With GGA-PBE, we obtain for alpha-lithium zinc phosphate a formation energy of -2.1 eV/atom.
With BEEF-vdW, we obtain for geikielite (magnesium metatitanate) (R-3) a bulk modulus of 157 GPa. As measured, it has a bulk modulus of 161 GPa (single crystal, high-pressure single-crystal X-ray diffraction).
Calculations on Ag2CrO4 (silver(I) chromate) (Pnma) with rVV10 yield a volume of 14 Å³/atom. In the lab, Ag2CrO4 (Pnma) shows a volume of 13.99 Å³/atom (diffraction).
With revPBE+D3, we obtain for Sc5Ga3 (P63/mcm) a volume of 20 Å³/atom.